DFT results

compound	symmetry	case	experiment	method	result
cubic SrHfO3	-	-	a = 4.08 Å (E2_1 (perovskite type), listed as cubic, diffraction); SrHfO3 (perovskite): density 7.74 g/cm³ (from unit-cell volume)	DFT (PBE)	calculated density 7.325 g/cc; average nearest-neighbor distance 2.244 Å; lattice parameter along the a axis 4.145 Å; avg. NN distance at the Hf site (6 neighbors) 2.072 Å
hexagonal Na3As	P63/mmc	-	formation enthalpy -205.02 kJ/mol (single crystal, 298.15 K)	DFT (PBE)	formation enthalpy -0.42 eV atom⁻¹
tetragonal TaSiAs	P4/nmm	(001) in-plane biaxial strain of +1%	unstrained TaSiAs (P4/nmm): volume 16.03 Å³/atom (diffraction)	PET-OMAD-S (machine-learned potential)	volume per atom 16.1 Å³ per atom
HfSiO4	Cmmm	-	HfSiO4 (I41/amd): volume 10.73 Å³/atom (diffraction)	DFT-LDA	volume per atom 9.9 Å³ per atom